Formula  Space group  Case  Method  Result  experimental value
1T-TiSe₂  -  -  PBE+D3(BJ)  unit-cell parameter a 3.481 angstrom; cell length c 5.846 angstrom; density 5.570 g/cc; nearest-neighbor distance averaged over all atoms 2.541 angstrom; mean layer spacing 5.846 angstrom  a = 3.53, c = 6 Å (CdI2 type), density = 5.26 g/cm³ (hexagonal)
YInTeSe  R3m, rhombohedral  -  DFT (PBEsol)  unit-cell parameter a 4.192 angstrom; cell length c 23.33 angstrom; density 5.756 g/cc; nearest-neighbor distance averaged over all atoms 3.009 angstrom; shortest interatomic contact 2.853 angstrom  -
pyrite-type PtAs₂  -  -  DFT (PBEsol)  unit-cell parameter a 5.981 angstrom; density 10.71 g/cc; nearest-neighbor distance averaged over all atoms 2.447 angstrom; average distance from Pt to its 6 nearest neighbors 2.495 angstrom  a = 5.968 Å (pyrite, 298 K, X-ray diffraction), density = 10.79 g/cm³ (300 K)
thortveitite (Sc₂Si₂O₇)  C2/m, monoclinic  -  DFT (PBEsol)  unit-cell parameter a 6.486 angstrom; b-axis length 8.502 angstrom; cell length c 4.702 angstrom; density 3.387 g/cc; nearest-neighbor distance averaged over all atoms 1.715 angstrom; lattice angle β of the conventional cell 102.6 degrees  a = 6.505, b = 8.501, c = 4.68 Å (295 K, powder X-ray diffraction, on the paper's own axes), density = 3.3 g/cm³ (thortveitite)
Sb2STe2  C2/m  -  PBE+D3(BJ)  unit-cell parameter a 15.31 angstrom; b-axis length 4.108 angstrom; cell length c 9.036 angstrom; density 6.231 g/cc; nearest-neighbor distance averaged over all atoms 2.750 angstrom; lattice angle β of the conventional cell 95.44 degrees  -
GaAl₅P₆  Cm, monoclinic  -  DFT (PBE)  unit-cell parameter a 14.43 angstrom; b-axis length 3.889 angstrom; cell length c 9.271 angstrom  -
VSe2  P-3m1  As substituting for Se, 1 in 18  PBE+D3(BJ)  unit-cell parameter a 3.297 angstrom; cell length c 5.898 angstrom; average nearest-neighbor distance at the 3-coordinate dopant site 2.497 angstrom; volume change per atom -1.404 %  -
Ru₁₅Au  Fmm2, orthorhombic  -  DFT (PBEsol)  unit-cell parameter a 8.556 angstrom; b-axis length 10.81 angstrom; cell length c 9.361 angstrom  -
hexagonal antiperovskite Ba₃NSb  -  -  DFT (PBE)  unit-cell parameter a 7.624 angstrom; density 5.396 g/cc; average distance from Sb to its 12 nearest neighbors 3.939 angstrom  a = 7.534, c = 6.643 Å (2H, BaNiO3 type)
ZrTaNb₂N₄  P3m1, trigonal  at a (0001) biaxial strain of -2.4%  DFT-LDA  unit-cell parameter a 2.909 angstrom  -
YSc₅N₆  C2/m, monoclinic  -  DFT (PBE)  unit-cell parameter a 16.84 angstrom; b-axis length 3.240 angstrom; cell length c 5.617 angstrom; density 4.572 g/cc; nearest-neighbor distance averaged over all atoms 2.256 angstrom; lattice angle β of the conventional cell 109.5 degrees  -
BaLiAgGeSe4  I-4  Ga substituting for Ge, 1 in 4  r2SCAN meta-GGA  unit-cell parameter a 7.078 angstrom; cell length c 8.358 angstrom; average nearest-neighbor distance at the 4-coordinate dopant site 2.398 angstrom; volume change per atom -0.617 %  -
Ca₂PbO₄  Pbam, orthorhombic  -  DFT (PBE)  unit-cell parameter a 5.884 angstrom; b-axis length 9.921 angstrom; cell length c 3.419 angstrom; density 5.846 g/cc; nearest-neighbor distance averaged over all atoms 2.248 angstrom; average distance from Pb to its 6 nearest neighbors 2.235 angstrom  a = 5.832, b = 9.766, c = 3.375 Å (diffraction, on the paper's own axes)
ZrO2  P42/nmc  Bi substituting for Zr, 1 in 8  DFT (PBE)  unit-cell parameter a 3.655 angstrom; cell length c 5.352 angstrom; average nearest-neighbor distance at the 4-coordinate dopant site 2.223 angstrom; volume change per atom 3.192 %  -
Mo₄Se₇Te  P3m1, trigonal  -  PBE+D3(BJ)  unit-cell parameter a 3.305 angstrom; cell length c 25.69 angstrom  -
Ni₂AuCuSn₄  P2/m, monoclinic  Ga substitutional on Ni (Ga_Ni) (next to 2 Cu and 6 Sn), substituted fraction x = 1/8  DFT (PBEsol)  unit-cell parameter a 5.162 angstrom; b-axis length 4.121 angstrom; cell length c 7.064 angstrom; average nearest-neighbor distance at the 8-coordinate dopant site 2.708 angstrom; volume change per atom 2.068 %  -
ZrSn₃S₃Se₅  Pm, monoclinic  -  PBE+D3(BJ)  unit-cell parameter a 6.561 angstrom; b-axis length 3.750 angstrom; cell length c 11.91 angstrom  -
BN  -  (10-10)-oriented film, ≈9-Å-thick layer  DFT (PBEsol)  unit-cell parameter a 2.542 angstrom; b-axis length 4.205 angstrom; nearest-neighbor distance averaged over all atoms 1.497 angstrom; geometric thickness (center to center of the outermost atoms) 7.214 angstrom  -
rock-salt LaSe  Fm-3m, cubic  -  DFT-LDA  unit-cell parameter a 5.982 angstrom  a = 6.063 Å (X-ray diffraction)
RuCuAl4  R-3m  In substituting for Al (10-fold site), 1 in 16  DFT (PBEsol)  unit-cell parameter a 4.090 angstrom; cell length c 20.49 angstrom; average nearest-neighbor distance at the 10-coordinate dopant site 2.804 angstrom; volume change per atom 1.536 %  -
α-cristobalite SiO₂  P4₁2₁2, tetragonal  Sb substitutional on Si (Sb_Si), 12.5% Sb-doped  DFT (PBE)  unit-cell parameter a 5.114 angstrom; cell length c 7.438 angstrom; average nearest-neighbor distance at the 4-coordinate dopant site 1.998 angstrom; volume change per atom 5.827 %  -
MoTe₂  -  freestanding sheet  DFT (PBEsol)  unit-cell parameter a 3.485 angstrom; geometric thickness (center to center of the outermost atoms) 3.604 angstrom  -
Zr₄CN₃  C2/m, monoclinic  -  DFT (PBEsol)  unit-cell parameter a 10.74 angstrom; b-axis length 3.241 angstrom; cell length c 5.612 angstrom; density 7.230 g/cc; nearest-neighbor distance averaged over all atoms 2.282 angstrom; lattice angle β of the conventional cell 99.97 degrees  -
TiTaO₄  Cmmm, orthorhombic  Bi substitutional on Ta (Bi_Ta), doped at 1 in 4, biaxially strained by -1% in the (100) plane (tetragonal {110})  DFT (PBEsol)  unit-cell parameter a 6.776 angstrom; b-axis length 6.680 angstrom; cell length c 2.954 angstrom; average nearest-neighbor distance at the 6-coordinate dopant site 2.230 angstrom; volume change per atom 2.009 %  -
delta-MoN  P63mc  -  DFT (PBE)  unit-cell parameter a 5.743 angstrom; cell length c 5.659 angstrom  a = 5.725, c = 5.608 Å (hexagonal, N superlattice)
PbSiGe₂  P3m1, trigonal  -  r2SCAN meta-GGA  unit-cell parameter a 4.180 angstrom; cell length c 13.86 angstrom  -
rutile-type MnF₂  -  Cu substitutional on Mn (Cu_Mn), substituted fraction x = 1/8  DFT (PBEsol)  unit-cell parameter a 4.817 angstrom; cell length c 3.253 angstrom; average nearest-neighbor distance at the 6-coordinate dopant site 2.103 angstrom; volume change per atom -2.177 %  -
W₂Mo₂S₅Se₃  P3m1, trigonal  Nb substitutional on W (Nb_W) (site 1 of 2), substituted fraction x = 1/6  PBE+D3(BJ)  unit-cell parameter a 3.212 angstrom; cell length c 24.53 angstrom; average nearest-neighbor distance at the 6-coordinate dopant site 2.450 angstrom; volume change per atom 0.191 %  -
WMoS3Se  Cm  -  PBE+D3(BJ)  unit-cell parameter a 12.37 angstrom; b-axis length 3.188 angstrom; cell length c 5.514 angstrom; density 7.029 g/cc; nearest-neighbor distance averaged over all atoms 2.421 angstrom; lattice angle β of the conventional cell 98.56 degrees  -
TaNbO₅  P2/m, monoclinic  -  DFT (PBEsol)  unit-cell parameter a 3.837 angstrom; b-axis length 7.717 angstrom; cell length c 6.772 angstrom  -
CdMnS₂  R3m, rhombohedral  In substitutional on Mn (In_Mn), 25% In-doped  DFT (PBEsol)  unit-cell parameter a 4.073 angstrom; cell length c 19.37 angstrom; average nearest-neighbor distance at the 4-coordinate dopant site 2.571 angstrom; volume change per atom 1.522 %  -
TiMo3N4  P-6m2  S substituting for N (next to 3 Mo and 3 Ti), 6.25% S  r2SCAN meta-GGA  unit-cell parameter a 2.881 angstrom; cell length c 11.42 angstrom; average nearest-neighbor distance at the 6-coordinate dopant site 2.327 angstrom; volume change per atom 3.198 %  -